{"compound": "K2PdAs", "space_group": "Cmcm", "method": "DFT-PBEsol", "calculated band gap [eV]": 0.0}
{"compound": "Li2CaTiO4", "space_group": "I-42m", "method": "DD-r²SCANH", "calculated band gap [eV]": 7.7}
{"compound": "InSeI (indium selenide iodide)", "space_group": "R3m", "method": "HSE06+D3", "calculated band gap [eV]": 1.1}
{"compound": "KBaP", "space_group": "P63/mmc", "method": "DFT-HSE06", "calculated band gap [eV]": 1.3}
{"compound": "NaCu2P2", "space_group": "I4/mmm", "method": "r²SCAN+rVV10", "calculated band gap [eV]": 0.0}
{"compound": "NaAuTe", "space_group": "Pnma", "method": "HSE06 with spin-orbit coupling", "calculated band gap [eV]": 1.7}
{"compound": "FeF2 (ferrous fluoride)", "space_group": "Pbca", "method": "r²SCAN+U", "calculated band gap [eV]": 3.0}
{"compound": "AsTeI", "space_group": "P-3m1", "method": "DFT-HSE06", "calculated band gap [eV]": 1.3}
{"compound": "HgSiSe3", "space_group": "C2221", "method": "G0W0 with spin-orbit coupling", "calculated band gap [eV]": 2.3}
{"compound": "Na2Pt", "space_group": "I4/mcm", "method": "DFT-r2SCAN", "calculated band gap [eV]": 0.0}
{"compound": "Ba2SrTaO5(OH)", "space_group": "P1", "method": "DD-r²SCANH with spin-orbit coupling", "calculated band gap [eV]": 6.8}
{"compound": "Rb2Si2O5 (rubidium disilicate)", "space_group": "C2/c", "method": "DFT-HSE06", "calculated band gap [eV]": 5.9}
{"compound": "AcBr2Cl", "space_group": "Cmcm", "method": "DD-r²SCANH with spin-orbit coupling", "calculated band gap [eV]": 5.9}
{"compound": "huntite-type yttrium gallium borate", "method": "DFT-HSE06", "calculated band gap [eV]": 6.7}
{"compound": "Cs2SnBr2Cl2", "space_group": "I4/mmm", "method": "DFT-HSE06", "calculated band gap [eV]": 2.0}
{"compound": "Zr3O3N2", "space_group": "Cmcm", "method": "DFT-HSE06", "calculated band gap [eV]": 4.1}
{"compound": "K3TlF4", "space_group": "Pm-3m", "method": "DFT-HSE06", "calculated band gap [eV]": 4.6}
{"compound": "NaGaGeSe4", "space_group": "I-4", "method": "DD-r²SCANH with spin-orbit coupling", "calculated band gap [eV]": 3.3}
{"compound": "LiBiTe2", "space_group": "P4mm", "method": "DFT-r2SCAN", "calculated band gap [eV]": 0.6}
{"compound": "ZnBe4S5", "space_group": "Cm", "method": "DFT-HSE06", "calculated band gap [eV]": 3.9}
{"compound": "LiSnN", "space_group": "R-3m", "method": "DFT-HSE06", "calculated band gap [eV]": 1.5}
{"compound": "SrMg4Sb", "space_group": "Cmcm", "method": "DFT-PBEsol", "calculated band gap [eV]": 0.0}
{"compound": "Cs2AgBiCl6 (caesium silver bismuth chloride)", "space_group": "P-3m1", "expt.": "Cs2AgBiCl6 (Fm-3m): optical gap = 2.5 eV (from a Tauc plot for an indirect gap, at an unstated temperature, by diffuse reflectance, on a single crystal)", "method": "r²SCAN+rVV10", "calculated band gap [eV]": 3.4}
{"compound": "ternary skutterudite Rh2Ge3S3", "method": "DFT-HSE06", "calculated band gap [eV]": 1.1}
{"compound": "K2S3", "space_group": "Cmc21", "method": "GW (G0W0@r²SCAN)", "calculated band gap [eV]": 3.2}
{"compound": "SbF3 (antimony(III) fluoride)", "space_group": "P212121", "expt.": "SbF3 (Ama2): optical gap = 4.3 eV (UV-vis-NIR absorption edge)", "method": "r²SCAN+rVV10", "calculated band gap [eV]": 5.1}
{"compound": "CsAuF4 (cesium tetrafluoroaurate(III))", "space_group": "I-4m2", "method": "DFT-HSE06", "calculated band gap [eV]": 5.0}
{"compound": "YThB4C2", "space_group": "Pmm2", "method": "DFT-PBEsol", "calculated band gap [eV]": 0.0}
{"compound": "K2SnF6", "space_group": "P-3m1", "method": "DFT-HSE06", "calculated band gap [eV]": 7.9}
{"compound": "PtCu2Be3", "space_group": "R-3m", "method": "DFT-r2SCAN", "calculated band gap [eV]": 0.0}
{"compound": "Sr2FeRhO4", "space_group": "I4/mmm", "method": "DFT-HSE06", "calculated band gap [eV]": 0.0}
{"compound": "Ag2GaTe2Br", "space_group": "I-4m2", "method": "DFT-HSE06", "calculated band gap [eV]": 0.8}